First-principles data

rev-vdW-DF2 gives tetragonal MgF₂ a lattice constant a of 4.662 Å and a c-axis lattice parameter of 3.076 Å. When it is measured, a = 4.64, c = 3.06 Å (rutile).
r²SCAN gives ZrAu₂ (I4/mmm) a lattice constant a of 3.573 Å and a c-axis lattice parameter of 8.814 Å. In the lab, ZrAu2 (I4/mmm) shows a = 3.53 Å (MoSi2 type).
BLYP predicts that CoP₂ (P2₁/c) has a lattice constant a of 5.661 Å, a b lattice parameter of 5.650 Å, a c-axis lattice parameter of 5.718 Å and a β angle of 113.58 degrees. Experiment gives it a = 5.55, b = 5.54, c = 5.61 Å (powder, on the paper's own axes).
optB88-vdW predicts that CrSb₂ (Pnnm) has a lattice constant a of 6.037 Å, a b lattice parameter of 6.916 Å and a c-axis lattice parameter of 3.340 Å. In experiments on it, a = 6.028, b = 6.874, c = 3.272 Å (powder, on the paper's own axes).
r2SCAN+D3 gives CsCdInTe3 (C2/c) a lattice constant a of 12.614 Å, a b lattice parameter of 12.614 Å, a c-axis lattice parameter of 24.545 Å and a β angle of 97.38 degrees.
GGA-PBEsol predicts that PrPt (Pnma) has a lattice constant a of 7.333 Å, a b lattice parameter of 4.561 Å and a c-axis lattice parameter of 5.704 Å.
rVV10 predicts that BaMn₂Sb₂ (I4/mmm) has a lattice constant a of 4.367 Å and a c-axis lattice parameter of 14.309 Å. In experiments on BaMn2Sb2 (I4/mmm), a = 4.397, c = 14.33 Å (tetragonal ThCr2Si2-type, single crystal, 300 K, single-crystal XRD).
rev-vdW-DF2 gives α-LiAlSi₂O₆ a lattice constant a of 9.561 Å, a b lattice parameter of 8.415 Å, a c-axis lattice parameter of 5.251 Å and a β angle of 110.44 degrees. Measurements on it find a = 9.466, b = 8.394, c = 5.22 Å (295 K, synchrotron powder XRD, on the paper's own axes).
vdW-DF2 predicts that LaV₂Al₂₀ (Fd-3m) has a lattice constant a of 14.777 Å. Experimentally, it has a = 14.622 Å (CeCr2Al20-type cubic, powder, 300 K, X-ray diffraction).
optB88-vdW predicts that DyNiSb (F-43m) has a lattice constant a of 6.340 Å. In the lab, it shows a = 6.298 Å (powder).
RPBE predicts that RbAuI₃ (C2/m) (remark: it relaxed far from the starting structure) has a lattice constant a of 13.556 Å, a b lattice parameter of 8.465 Å, a c-axis lattice parameter of 10.309 Å and a β angle of 108.59 degrees. As measured, it has a = 13.447, b = 7.873, c = 8.767 Å (single crystal, 200 K, single-crystal X-ray diffraction, on the paper's own axes).
AM05 predicts that Na₂ZnGe₂S₆ (Cc) (remark: it relaxed far from the starting structure) has a lattice constant a of 7.490 Å, a b lattice parameter of 12.424 Å, a c-axis lattice parameter of 11.681 Å and a β angle of 103.48 degrees.
rev-vdW-DF2 predicts that Be3Mn4Si3O12S (P-43n) has a lattice constant a of 8.267 Å. When Be3Mn4Si3O12S (P-43n) is measured, a = 8.29 Å (helvite, approximate, natural mineral).
OFR2 predicts that chalcopyrite AgAlTe₂ has a lattice constant a of 6.307 Å and a c-axis lattice parameter of 12.038 Å. As measured, AgAlTe2 (I-42d) has a = 6.309, c = 11.85 Å (chalcopyrite, 298 K).
GGA-PBE gives CaI₂ (P-3m1) a lattice constant a of 4.543 Å and a c-axis lattice parameter of 7.874 Å. In experiments on it, a = 4.48 Å (CdI2 type).
AM05 gives Mn₅Si₃O₁₂ (Ia-3d) a lattice constant a of 11.777 Å. When it is measured, a = 11.85 Å (diffraction).